Se [P3121], +3% biaxial strain in the (0001) plane; PET-OMat-S+D3(BJ) (machine-learned potential); atomic volume: 26.4 Å³ per atom [expt.: unstrained Se (P3221): volume = 27.10 Å³/atom (diffraction)]
ordered Sn0.5Ge0.5 [Pmma], +1.6% [100] uniaxial strain, lateral dimensions fixed; DFT (PBEsol) (remark: doubtful); N(E) within ~0.2 eV of EF: 0.110 states/eV per atom
α-ZnSO4; DFT (PBEsol) (remark: doubtful: the cell may not be fully relaxed); atomic volume: 11.4 Å³ per atom [expt.: volume = 11.55 Å³/atom (diffraction)]
Mg2CdZn3O6 [P3m1], +2% biaxial strain parallel to (0001); DFT (PBE); length of lattice vector a: 3.407 Å; unit cell dimension c: 15.85 Å; ρ: 4.721 g/cm^3; mean distance to the closest neighbouring atom: 2.019 Å; shortest Cd–neighbor distance in the first coordination shell: 2.166 Å; maximum first-shell Cd–neighbour separation r_max: 2.277 Å
Mn2PBr [P3m1], lattice fixed to that of Mn2PI; rev-vdW-DF2; magnetic moment per atom: 0.04 Bohr magnetons per atom
PtLi4 [Im-3m]; DFT (PBEsol); atomic volume: 19.2 Å³ per atom
Hf2VCN2 [P3m1]; PET-OMAD-S (machine-learned potential); single-crystal elastic constant C44: 187.3 GPa; Poisson's ratio (Voigt–Reuss–Hill average): 0.238; isotropic aggregate VP: 6.277 km/s; vt (polycrystal): 3.680 km/s; Debye temperature from elastic constants: 552.2 K
ordered AlAs0.5Sb0.5 [P3m1], -3% biaxial strain parallel to (0001); PET-OMat-S (machine-learned potential); energy relative to the unstrained structure: 19.68 meV/atom; mean in-plane stress (negative in compression): -4.028 GPa
Mg4H7F [Amm2], -1.5% strain applied along the [010] axis; DFT (PBEsol) (remark: without LO-TO splitting); highest phonon wavenumber at q = 0 (without LO–TO splitting): 1498 1/cm
LaBiAl2O6 [P4/mmm]; DFT (PBE); calculated bandgap energy: 3.14 eV
CuPt-ordered InP0.5As0.5 [R3m], -1% strain applied along the [0001] axis; PET-MAD-S 1.6+D3(BJ) (machine-learned potential) (remark: without LO-TO splitting); highest phonon wavenumber at q = 0 (without LO–TO splitting): 308 1/cm
ordered Sr0.5Ca0.5O [R-3m]; PW91; calculated bandgap energy: 3.37 eV
KTiHf2O6 [Fm-3m]; DFT (r2SCAN) (remark: doubtful: it includes the strain energy of another functional's geometry); formation enthalpy: -2.82 eV atom⁻¹
anti-PbCl2-type Cs2Se, P21/c symmetry prior to optimization; DFT (PBEsol); energy relative to the Fdd2 phase: -63.49 meV/atom
CoAg3 [P-6m2], -2% biaxial strain in the (0001) plane; DFT (PBE) (remark: doubtful); energy relative to the unstrained structure: 8.977 meV/atom
CSi7 [Pm]; DFT (PBE); bulk elastic modulus: 100 GPa